{"formula": "InGa2Al4PAs6", "sg": "Cm", "xc": "DFT (PBE)", "reciprocal of the direction-averaged inverse hole effective mass [m0]": 0.175, "E_mix (ref. Ga3Al4PAs6 and In3Al4PAs6, both Cm) [meV/atom]": 4.240}
{"formula": "zinc-blende magnesium selenide", "sg": "F-43m", "case": "(1 1 0)-oriented surface, 8.4 Å slab", "xc": "DFT (PBEsol)", "E_surf [J m⁻²]": 0.5}
{"formula": "In4Ga2AsP5", "sg": "Cm", "xc": "MACE-MPA-0 (machine-learned potential)", "heat of formation [eV atom⁻¹]": -0.3}
{"formula": "CrTaO4", "sg": "Cmmm", "case": "neutral Cr vacancy, under -3% of biaxial strain in the (001) plane ({001} on the underlying tetragonal axes), 24-atom cell", "xc": "DFT (PBE)", "total spin magnetic moment of the cell [μ_B]": 6, "largest atomic spin magnetic moment [μ_B]": 2.540}
{"formula": "GeSi2N4", "sg": "P21/m", "case": "(0 1 0)-oriented surface, 5.9 Å slab", "xc": "PET-MAD-S 1.6 (machine-learned potential)", "E_surf [J m⁻²]": 2.6}
{"formula": "ZrTiC2", "sg": "R-3m", "xc": "DFT (PBEsol)", "heat of formation [eV atom⁻¹]": -0.9}
{"formula": "cobalt", "case": "slab model of the (111) surface, roughly 8 Å in thickness, outermost Co sites occupied by Ni", "xc": "DFT (PBE)", "electronic density of states near the Fermi level (within about 0.2 eV) [states/eV per atom]": 1.385, "spin polarisation of the electronic states near the Fermi level [%]": -76.36, "largest atomic spin magnetic moment [μ_B]": 1.726}
{"formula": "GeSn2N4", "sg": "P21/m", "case": "(0 1 0)-oriented surface, 8.3 Å slab", "xc": "HSE06 hybrid DFT", "calculated direct gap E_g,dir [eV]": 1.110}
{"formula": "titanium dioxide", "sg": "Pnma", "case": "(0 0 1)-oriented surface, 18.0 Å slab", "xc": "r2SCAN meta-GGA", "nearest-neighbor distance averaged over all atoms [Å]": 1.838, "film thickness (nucleus to nucleus) [Å]": 16.84, "minimum interatomic distance [Å]": 1.778}
{"formula": "half-Heusler zirconium nickel tin", "sg": "F-43m", "case": "(1 1 0)-oriented surface, 8.6 Å slab", "xc": "DFT-LDA", "calculated VBM–CBM gap [eV]": 0.0, "observed": "bulk ZrNiSn (half-Heusler, F-43m): band gap 0.45 eV (single crystal, optical reflectivity with Kramers-Kronig analysis)"}
{"formula": "cadmium oxide", "sg": "Fm-3m", "xc": "PBE+D4", "calculated VBM–CBM gap [eV]": 0.0, "observed": "band gap 0.84 eV (rocksalt, 300 K, indirect)"}
{"formula": "Al6As5Sb", "sg": "P3m1", "case": "Ge-on-As substitution (Ge(As)) (site 2 of 5), 1-in-20 replacement", "xc": "DFT (PBE)", "lattice parameter a [Å]": 4.101, "c-axis length [Å]": 20.26, "average distance from the dopant site to its 4 nearest neighbors [Å]": 2.450, "lattice volume change on a per-atom basis [%]": -0.056}
{"formula": "ordered Ga0.75Al0.25P0.25As0.75", "sg": "Amm2", "case": "neutral missing Al atom (V(Al)), relative to the pure elements, supercell of 32 atoms", "xc": "PET-OMat-S (machine-learned potential)", "formation energy E_f [eV]": 3.4}
{"formula": "NiCuAl3", "sg": "P3m1", "xc": "DFT (PBE)", "lattice parameter a [Å]": 4.104, "c-axis length [Å]": 4.932}
{"formula": "KYS2", "sg": "R-3m", "case": "(11-20) surface, 10.1 Å film", "xc": "HSE06 hybrid DFT", "ionization potential (IP) [eV]": 5.0}
{"formula": "CdGeI4", "sg": "Pm", "case": "ultrathin sheet, 3-layer slab", "xc": "PBE+D3(BJ)", "nearest-neighbor distance averaged over all atoms [Å]": 3.002, "out-of-plane distance between the outermost atoms [Å]": 17.30, "average layer spacing d_avg [Å]": 6.886}
{"formula": "ScVSi2", "sg": "Pmn21", "case": "(1 0 0)-oriented surface, 7.2 Å slab", "xc": "HSE06 hybrid DFT", "calculated VBM–CBM gap [eV]": 0.0}
{"formula": "IrAl3", "sg": "Pm-3m", "case": "(1 1 1)-oriented surface, 13.3 Å slab", "xc": "r2SCAN meta-GGA", "remark": "doubtful: it includes the strain energy of another functional's geometry", "E_surf [J m⁻²]": 1.0}
{"formula": "ordered Sn0.5Si0.5O2", "sg": "C2", "xc": "DFT (PBE)", "atomic volume [Å³/atom]": 18}
{"formula": "CoNi2", "case": "(0001) film, about 12 Å thick ({111} on the underlying cubic axes), with Pt for the outermost Ni", "xc": "optB88-vdW", "electron work function [eV]": 5.5}
{"formula": "Al3P2As", "sg": "Cm", "xc": "MACE-MPA-0 (machine-learned potential)", "atomic volume [Å³/atom]": 21}
{"formula": "sodium niobate", "case": "slab model of the (10-11) surface, with a thickness of about 9 Å", "xc": "DFT (PBE)", "lattice parameter a [Å]": 5.384, "cell parameter along the b axis [Å]": 6.138, "nearest-neighbor distance averaged over all atoms [Å]": 1.966, "out-of-plane distance between the outermost atoms [Å]": 8.459}
{"formula": "molybdenum ditelluride", "case": "ultrathin sheet", "xc": "MS2", "ionization potential (IP) [eV]": 5.0}
{"formula": "Si4C", "sg": "I-4m2", "case": "(1 0 0)-oriented surface, 7.0 Å slab", "xc": "r2SCAN meta-GGA", "electronic density of states near the Fermi level (within about 0.2 eV) [states/eV per atom]": 0.160}
{"formula": "nickel monoaluminide", "sg": "R-3m", "case": "(11-20)-oriented surface, 4.1 Å slab", "xc": "PET-OMat-S (machine-learned potential)", "E_surf [J m⁻²]": 1.7}
{"formula": "zinc-blende AlP", "sg": "F-43m", "case": "(110) surface, 5.8 Å film", "xc": "PET-OMat-S (machine-learned potential)", "E_surf [J m⁻²]": 0.9}
{"formula": "ordered Hf0.5Zr0.5GeO4", "sg": "I-4", "case": "neutral Zr on the Ge site (Zr(Ge)) (site 1 of 2), relative to the pure elements, supercell of 24 atoms", "xc": "rev-vdW-DF2", "remark": "doubtful: it includes the strain energy of another functional's geometry", "formation energy E_f [eV]": -4.8}
{"formula": "gallium(II) sulfide", "case": "ultrathin sheet", "xc": "DFT (PBEsol)", "electron affinity (EA) [eV]": 3.8}
{"formula": "FeBr3", "sg": "R-3", "case": "neutral Fe vacancy, under -2.4% of biaxial strain in the (0001) plane, 32-atom cell", "xc": "HSE06 hybrid DFT", "calculated largest gap near E_F [eV]": 1.397, "calculated energy of the lowest unoccupied state relative to the highest occupied state [eV]": 0.537}
{"formula": "Na3AlGeSe", "sg": "Cc", "case": "neutral Se interstitial, 24-atom cell, from the pure elements", "xc": "MACE-MPA-0 (machine-learned potential)", "formation energy E_f [eV]": -1.3}
{"formula": "karelianite (vanadium(III) oxide)", "case": "(0001)-oriented surface, 7.2 Å slab", "xc": "PET-OMat-S (machine-learned potential)", "E_surf [J m⁻²]": 1.3}
{"formula": "ZrPtS4", "sg": "P3m1", "case": "Nb substituting for Zr, 1 in 4", "xc": "PBE+D3(BJ)", "lattice parameter a [Å]": 3.548, "c-axis length [Å]": 10.95, "average distance from the dopant site to its 6 nearest neighbors [Å]": 2.483, "lattice volume change on a per-atom basis [%]": -2.318}